Simulation summary

formula	symmetry	system	functional	result	measured
2H-CuAlO2	P63/mmc	+0.5% biaxial strain in the (10-10) plane	DFT-PBEsol	average volume per atom 10.1 Å3/atom	unstrained CuAlO2 (P63/mmc): volume 9.99 Å³/atom (diffraction)
orthorhombic HgPb3Se2Te2	Cmmm	-	v2-sregTM	calculated band gap Eg 0.00 eV	-